In the lab, NbTe2 (C2/m) shows a volume of 26.20 Å³/atom (diffraction).
Q: What does GGA-PBE give for 1T-NbTe₂ in P-3m1, trigonal (remark: doubtful: it relaxed to a cell whose proportions differ from the given one's by over 8%)?
A: The volume is 29 Å³ per atom.